First-principles data

We ran r2SCAN+rVV10 on GeBiSb3Te7 (P3m1, trigonal) and found that its formation enthalpy is -0.14 eV per atom. When ordered Sr0.5Ca0.5HfO3 (Fm-3m, cubic) is calculated with AM05 (remark: doubtful: it includes the strain energy of another functional's geometry), the formation enthalpy is -3.39 eV per atom. We ran LDA on Cs4BiTaCl12 (P-3m1) (remark: doubtful: it includes the strain energy of another functional's geometry) and found that its formation enthalpy is -1.76 eV per atom. We ran PBE on MgIrP2 (R3m, rhombohedral) and found that its formation enthalpy is -0.19 eV per atom. We ran MACE-MPA-0 (machine-learned potential) on Pb3ZrTi2O9 (Cmm2) and found that its formation enthalpy is -2.51 eV per atom. We ran r2SCAN on YTaO4 (P-4m2) (remark: doubtful: it includes the strain energy of another functional's geometry) and found that its formation enthalpy is -3.36 eV per atom. In experiments on YTaO4 (M' monoclinic, P2/c), the formation enthalpy is -2067 kJ/mol (powder, 298 K, oxide melt solution calorimetry with literature oxide enthalpies). We ran MACE-MPA-0 (machine-learned potential) on GePbCSn (R3m, rhombohedral) (remark: doubtful: it includes the strain energy of another functional's geometry) and found that its formation enthalpy is 0.73 eV per atom. We ran WC on NbMoIr6 (P-6m2, hexagonal) (remark: doubtful: it includes the strain energy of another functional's geometry) and found that its formation enthalpy is -0.49 eV per atom. When orthorhombic LaInO3 (Pnma, orthorhombic) is calculated with PBEsol, the formation enthalpy is -2.62 eV per atom. We ran LDA on Sr2CaTi3O9 (Cmmm) and found that its formation enthalpy is -3.57 eV per atom. We ran PET-OMat-S (machine-learned potential) on MnFeCoSn (F-43m, cubic) and found that its formation enthalpy is -0.02 eV per atom. When SiO2 (I41/amd, tetragonal) is calculated with RPBE (remark: doubtful: it includes the strain energy of another functional's geometry), the formation enthalpy is -2.36 eV per atom. As measured, SiO2 (quartz, P3121) has a formation enthalpy of -217.5 kcal/mol (298 K). When AsInS2Te (Imm2) is calculated with PBE, the formation enthalpy is -0.11 eV per atom. We ran PBE+U on FeOF (P42/m) and found that its formation enthalpy is -2.13 eV per atom. We ran PBEsol on MoCrC2S2 (P2/m, monoclinic) and found that its formation enthalpy is 0.46 eV per atom. When ordered Mg0.5Zn0.5O (P3m1, trigonal) (P3m1 site ordering, fraction of unlike pairs = 17%) is calculated with PBE, the formation enthalpy is -2.05 eV per atom. We ran PBE on GaVC2 (P63mc, hexagonal) (remark: doubtful: it includes the strain energy of another functional's geometry) and found that its formation enthalpy is 0.35 eV per atom. When MgHgZnTe3 (C2221, orthorhombic) is calculated with SevenNet-l3i5+D3(BJ) (machine-learned potential), the formation enthalpy is -0.43 eV per atom. When HfZr6TiN8 (P2/m) is calculated with PBE (remark: doubtful: it includes the strain energy of another functional's geometry), the formation enthalpy is -1.83 eV per atom. When V2Mo2O11 (R-3m, rhombohedral) is calculated with PBE+D3(BJ), the formation enthalpy is -2.00 eV per atom. When Ba3HfTi2O9 (Amm2, orthorhombic) is calculated with WC (remark: doubtful: it includes the strain energy of another functional's geometry), the formation enthalpy is -3.26 eV per atom. When ordered Cd0.625Zn0.375S0.5Se0.5 (Cm, monoclinic) is calculated with LDA (remark: doubtful: it includes the strain energy of another functional's geometry), the formation enthalpy is -0.61 eV per atom. When ordered Ge0.75Si1.25C (P3m1, trigonal) is calculated with PBE, the formation enthalpy is 0.43 eV per atom. When ordered Ta0.25Nb0.75P (Pmm2, orthorhombic) is calculated with MACE-MPA-0 (machine-learned potential), the formation enthalpy is -0.95 eV per atom.